crystal & space group & case & method & remark & result & experimental value \\
\hline
hexagonal Au$_3$Ge & P6$_3$/mmc & - & PBEsol & - & V/N 17.3 Å³/atom & - \\
hexagonal Zr$_5$RuSb$_3$ & P6$_3$/mcm & V$_\text{Sb}^{0}$, 36-atom cell, from the pure elements & r²SCAN & - & ΔE$_f$ 3.16 eV & - \\
orthorhombic NaLi$_2$AsO$_4$(110) surface & Pmn2$_1$ & 8.4 Å film & r2SCAN+rVV10 & - & computed minimum direct energy gap 4.799 eV & - \\
rhombohedral BaSrTe$_2$ & R3m & Ba$_\text{Sr}^{0}$, 28-atom cell, from the pure elements & r²SCAN & - & ΔE$_f$ -0.07 eV & - \\
BaH5O3Br & P4/nmm & Cl substituting for O (1-fold site), 1 in 12 & HSE06+D3(BJ) & - & computed largest gap near E$_F$ 5.317 eV; computed ε(lowest unoccupied) − ε(highest occupied) 0.000 eV & - \\
MoWSi3C5 & Cm & - & OFR2 & - & average DOS within approximately ±0.4 eV of the Fermi level 0.348 states/eV per atom & - \\
tetragonal Ga$_7$P$_2$As$_5$ & I$\bar{4}$m2 & V$_\text{As}^{0}$ (site 2 of 3), 28-atom cell & LDA & doubtful & total spin moment per cell 0.128 μ_B; largest single-site spin moment (m$_{max}$) 0.011 μ_B & - \\
orthorhombic GaAl$_6$N$_7$ & Imm2 & C$_\text{N}$ (site 1 of 4), 14.3% C & PBEsol & - & computed largest gap near E$_F$ 1.336 eV; computed ε(lowest unoccupied) − ε(highest occupied) 0.000 eV & - \\
Ti4Ru5Ge & P4/mmm & (101) surface, 6.0 Å film & r²SCAN & - & WF 3.69 eV & - \\
orthorhombic Ta$_2$Rh$_3$ & Fdd2 & - & SOGGA & - & average DOS within approximately ±0.4 eV of the Fermi level 0.658 states/eV per atom & - \\
monoclinic Nb$_2$W$_2$S$_3$Se$_5$ & Pm & S$_\text{Se}^{0}$ (site 5 of 5), 24-atom cell, from the pure elements & HSE06+D3(BJ) & doubtful: it includes the strain energy of another functional's geometry & ΔE$_f$ -0.38 eV & - \\
hexagonal Ti$_5$Ge$_3$ & P6$_3$/mcm & Si$_\text{Ge}$, 1 in 12 & LDA & - & average DOS within approximately ±0.4 eV of the Fermi level 0.763 states/eV per atom & - \\
Sn5SSe4 & C2/m & (100) surface, 18.1 Å film & MS-PBEl & doubtful: it includes the strain energy of another functional's geometry & surface energy γ 0.16 J/m² & - \\
Y5Te & P4/mmm & (110) surface, 13.4 Å film & LDA & - & WF 2.59 eV & - \\
cubic Fe$_2$CoGe & F$\bar{4}$3m & - & PBEsol & - & average DOS within approximately ±0.4 eV of the Fermi level 0.631 states/eV per atom; spin polarization near E$_F$ -4.09 %; largest single-site spin moment (m$_{max}$) 2.671 μ_B & - \\
orthorhombic FeIr$_2$Rh(110) surface & Pmm2 & 4.3 Å film & r²SCAN & not the ground state & WF 5.21 eV & - \\
trigonal RuCoCu$_2$Al$_6$ & P3m1 & H$_\text{i}^{0}$, 30-atom cell & OFR2 & - & average DOS within approximately ±0.4 eV of the Fermi level 0.333 states/eV per atom & - \\
tetragonal zinc germanium arsenide (ZnGeAs$_2$) & P$\bar{4}$m2 & Al$_\text{Ge}$, 1 in 8 & HSE06 & - & substitutional energy -0.46 eV & - \\
Bi2AsTe & R-3m & - & PET-OMat-S (machine-learned potential) & - & V/N 30.4 Å³/atom & - \\
orthorhombic Pb$_4$CdTe$_2$S$_3$ & Immm & - & HSE06 & - & mean bond length at the S site for 6-fold coordination 3.030 Å & - \\
CaH4Pt & - & (001) film, roughly 10 angstroms thick, using the ordered phase's crystallographic axes, outermost hydrogen atoms replaced by bromine & PBEsol & - & thickness between the outermost atoms 11.68 Å; shortest interatomic distance between a substituted site and the remainder of the film 2.664 Å & - \\
monoclinic Sr$_2$CdTeO$_6$(010) surface & C2/m & 11.5 Å film & r²SCAN & - & computed minimum direct energy gap 1.912 eV & bulk Sr2CdTeO6 (P21/c): band gap = 3.8 eV (powder, diffuse reflectance) \\
InGaSeTe & - & Cd substituting for In in a sheet, 1 in 9 & r²SCAN & - & a-axis length 4.009 Å; thickness between the outermost atoms 5.364 Å; average nearest-neighbor distance at the 4-coordinate dopant site 2.763 Å; ΔA$_{atom}$/A$_{atom}$ -2.134 % & - \\
tetragonal Ca$_3$Pd$_2$Au(110) surface & P4/mmm & 7.4 Å film & HSE12 & doubtful: it includes the strain energy of another functional's geometry & surface energy γ 0.68 J/m² & - \\